Calculated properties

Crystal; Space group; Case; observed; Functional; Remark; Result
Pd3Cu2In; Cmmm; -; -; PBEsol; -; frequency of the lowest Γ-point optical mode (negative values denote imaginary frequencies) 78.62 cm^-1
Gd2ZnO4; C2/m; neutral vacancy on the oxygen sublattice (site 3 of 4), 28-atom cell; -; PBEsol; -; "net μ_spin per cell 56 μB; maximum local spin moment 6.854 μB"
Ta4AuC2As; P-6m2; silicon at the arsenic position, 1 in 4; -; HSE06; -; electronic DOS in a window of about ±0.4 eV centered on the Fermi energy 0.295 states/eV per atom
NaLi2LaP2; P-3m1; (11-20) face, 10.7 Å film; -; HSE06; -; "mean NN distance 2.620 angstrom; z_max − z_min of the slab's atomic positions 8.982 angstrom; minimum interatomic distance 2.449 angstrom"
UH2O4; Cmce; N substituting for O (2-fold site), 1 in 24; -; PBEsol; -; ΔE_sub 5.47 eV
Ga2AlAsSb2; Cm; germanium at the aluminum position, 1 in 6; -; PBEsol; -; calculated energy gap between occupied and unoccupied states 0.000 eV
Au2SnBi; -; (001) film, about 8 Å thick ({10-10} on the underlying hexagonal axes), with Sb for the outermost Bi; -; TASK; -; work function φ 4.75 eV
FeBi2F8; C2/m; (0 0 1) face, 8.8 Å film; -; HSE06; -; calculated bandgap 3.03 eV
NiTeO4; Imma; (1 1 0) face, 6.4 Å film; -; HSE06; not the ground state; surface energy per unit area 1.22 J/m^2
carborundum; P3m1; rhenium at the silicon position (site 1 of 5), 1 in 20; -; PBEsol+SOC; doubtful: the moment doesn't fit the electron count, so bands are partly filled on this k-mesh; "net μ_spin per cell 0.730 μB; maximum local spin moment 0.451 μB; largest absolute orbital contribution to an atom's magnetic moment 0.025 μB"
bismuth cuprate; I4/mmm; (1 0 0) face, 7.8 Å film; bulk Bi2CuO4 (P4/ncc): band gap = 1.48 eV; PBEsol; -; calculated bandgap 0.00 eV
La2ScZn; P4mm; (1 1 0) face, 10.0 Å film; -; HSE06; -; work function φ 2.94 eV
Rh3Cu4; I4/mmm; (1 1 0) face, 3.8 Å film; -; r2SCAN; -; surface energy per unit area 2.20 J/m^2
Sr4Te3; R-3m; neutral tellurium self-interstitial, 28-atom cell, Sr-rich; -; PBEsol; doubtful; E_form -0.14 eV
Mg2Zn5O7; Imm2; aluminum at the zinc position (site 1 of 3), 1 in 10; -; WC; -; "calculated largest gap near E_F 1.157 eV; calculated energy gap between occupied and unoccupied states 0.000 eV"
SrAuP; -; (100) film, about 8 Å thick (on the ordered crystal's own axes), with Hg for the outermost Au; -; PBEsol; -; work function φ 3.17 eV
hexagonal lanthanum trichloride; -; -; Debye temperature = 239 K (calorimetric, relaxation calorimetry); r2SCAN; -; "elastic tensor component C44 26.36 GPa; Poisson's ratio (Voigt–Reuss–Hill average) 0.278; longitudinal wave velocity of the polycrystalline aggregate 3.988 km/s; speed of sound (shear waves, polycrystal) 2.212 km/s; elastic Debye temperature θ_D 245.0 K"
BaCaSn2O6; Pmn21; neutral calcium-on-barium antisite defect, 40-atom cell; -; r2SCAN; -; "mean outward relaxation of the nearest neighbours around the defect -0.066 angstrom; displacement d_max of the most displaced host atom 0.251 angstrom"
kyanite (Al2SiO5); -; cadmium at the aluminum position (site 2 of 4), 1 in 8; -; SCAN; doubtful: it includes the strain energy of another functional's geometry; ΔE_sub 8.25 eV
NiCu3; P4/mmm; -; -; HSE06; -; electronic DOS in a window of about ±0.4 eV centered on the Fermi energy 0.345 states/eV per atom
Cr4MoWS4Se8; Cm; -; -; rVV10; doubtful; "mass per unit volume 5.801 g/cm³; mean NN distance 2.447 angstrom; a 39.55 angstrom; b 3.241 angstrom; length of lattice vector c 5.628 angstrom; interaxial angle β in the conventional cell 98.11 degrees"
Ba2IrCuS5O; Cm; -; -; N12; doubtful: it includes the strain energy of another functional's geometry; formation energy per atom -0.85 eV/atom
YbZnSn; P63mc; (10-10) surface, 11.9 Å film; -; HSE06; doubtful: it includes the strain energy of another functional's geometry; surface energy per unit area 1.25 J/m^2
Sc2ZrAlC; P4/mmm; neutral vacancy on the scandium sublattice, 30-atom cell; -; r2SCAN; -; displacement d_max of the most displaced host atom 0.164 angstrom